DFT results

formula; symmetry; system; theory; remark; result; lab value
GaAl3O4; C2; +1% equibiaxial strain in (001); vdW-DF3-opt2; -; harmonic mean of the directional hole effective masses 1.308 m0; -
La2Cu2O5; Pbam; -0.8% biaxial strain in the (100) plane; DFT-PBEsol; -; mean atomic volume 12.0 Å³ per atom; unstrained La2Cu2O5 (Pbam): volume = 12.53 Å³/atom (diffraction)
GaAl3Hg2Te8; C2; -; DFT-PBEsol; -; harmonic mean of the directional hole effective masses 0.225 m0; -
Ni2SbPO8; Imm2; -; DFT-r2SCAN; -; "N(E) within ~0.4 eV of EF 0.145 states/eV per atom; degree of spin polarisation around EF 72.12 %; largest on-site spin moment 1.061 μB"; -
Cu4CoSn2S7; C2; -; mBEEF; not the ground state; computed VBM–CBM gap 0.39 eV; -
CrSiO3; Pmma; -; DD-r2SCANH; not the ground state; largest on-site spin moment 3.742 μB; -
GaRh6Ta; P4/mmm; -; DFT-r2SCAN; -; mean atomic volume 14.2 Å³ per atom; -
SnHgAu2S2Te2; Fmm2; -; DFT-PBEsol; -; mean atomic volume 27.9 Å³ per atom; -
B7As3Sb4; R3; -; mTASK; -; harmonic mean of the directional hole effective masses 0.182 m0; -
Mg2Pb2SSe3; P3m1; at the lattice parameters of Pb2Cd2SSe3; mTASK; -; computed VBM–CBM gap 2.72 eV; -
Cr2OSeBr2; Pmmn; at 1 GPa; vdW-DF-cx; -; largest on-site spin moment 3.225 μB; -
FeAl2V; I-4m2; -; RPA@PBEsol; doubtful: it includes the strain energy of another functional's geometry; energy per atom referenced to the I4/mmm atomic arrangement -16.08 meV atom⁻¹; -
HfRh4In2Si; P4/mmm; +2% biaxial strain in the (001) plane, other dimensions held; r2SCAN+SOC; -; "N(E) within ~0.2 eV of EF 0.502 states/eV per atom; strain-induced change in total energy 15.14 meV atom⁻¹; average in-plane normal stress (+ tensile, − compressive) 7.394 GPa"; -
CoRu3W4; I4/mmm; -; SevenNet-0 (machine-learned potential); -; E_form -0.08 eV/atom; -
Ag3LiSc4; P4/mmm; -; DFT-HSE06; -; computed VBM–CBM gap 0.00 eV; -
VRb3CO8; Cm; -; SCAN; doubtful: it includes the strain energy of another functional's geometry; E_form -1.85 eV/atom; -
PtNiO4; P-3m1; -3% axial strain along [0001] at fixed cross-section; TM; doubtful: the gap is so narrow that the bands may be inverted; harmonic mean of the directional hole effective masses 2.254 m0; -
Pb5SnSe4Te2; Pm; -; DFT-HSE06; doubtful: it includes the strain energy of another functional's geometry; E_form -0.38 eV/atom; -
Zr3Hf5N8; P2/m; under biaxial strain of -2.25% in the (001) plane, other dimensions fixed; MACE-MPA-0 (machine-learned potential); -; "strain-induced change in total energy 24.48 meV atom⁻¹; average in-plane normal stress (+ tensile, − compressive) -15.69 GPa"; -
Y5Ge2O12; C2/m; -2.4% uniaxial strain along [100]; MACE-MPA-0 (machine-learned potential); -; "strain-induced change in total energy 4.283 meV atom⁻¹; tension-positive uniaxial stress -4.250 GPa"; -
Pb2Sn2SeS3; Cmmm; -0.5% uniaxial strain along [001]; DFT-PBEsol; -; mean atomic volume 25.3 Å³ per atom; -
InBa5; P4/mmm; -1% axial strain in the [100] direction; DFT-PBEsol; -; "N(E) within ~0.2 eV of EF 1.483 states/eV per atom; strain-induced change in total energy 0.360 meV atom⁻¹; tension-positive uniaxial stress -0.227 GPa"; -
TaCs2Br6; Fm-3m; -; DFT-r2SCAN; -; mean atomic volume 35.4 Å³ per atom; -
MnMoAs; P4/nmm; -3% axial strain in the [100] direction; EV93; -; "N(E) within ~0.4 eV of EF 0.656 states/eV per atom; largest on-site spin moment 3.203 μB"; -
Sn2Ni2LaMg; P-3m1; -; MVS; -; N(E) within ~0.2 eV of EF 0.591 states/eV per atom; -
C3Cl3N3; C2/c; at 2 GPa; r2SCAN+D4; -; electron effective mass m* 2.18 m0; -
double perovskite WMgBa2O6; Fm-3m; -; DFT-r2SCAN; -; computed VBM–CBM gap 3.28 eV; -
Mg5SSeTe3; R3m; -2.4% uniaxial strain along [1-100]; DFT-PBEsol; -; electron effective mass m* 0.20 m0; -
C16H11N3; P-1; at 4 GPa; r2SCAN+D3(BJ); doubtful: the cell isn't fully relaxed; harmonic mean of the directional hole effective masses 1.510 m0; -
AsS2; P-3m1; -; rev-vdW-DF2; -; "crystallographic density Dx 3.818 g/cm^3; average nearest-neighbor distance 2.486 Å; lattice constant a 3.460 Å; c-axis lattice parameter 5.833 Å; shortest As–X distance (X any atom) 2.486 Å"; -
AlAgS2; Amm2; at the lattice parameters of AgAlSe2; DFT-HSE06; doubtful: a control may not isolate what it is meant to, or may not be quite as described; "spectral reflectance at 589 nm 18.52 %; refractive index at 589 nm 2.502; imaginary part of the refractive index at 589 nm 0.135; refractive index at 193 nm 2.322; imaginary part of the refractive index at 193 nm 1.290"; unstrained AlAgS2 (chalcopyrite, I-42d): refractive index = 2.3
Pt2TaS3Se3; P3m1; -; DFT (LDA); -; N(E) within ~0.2 eV of EF 0.267 states/eV per atom; -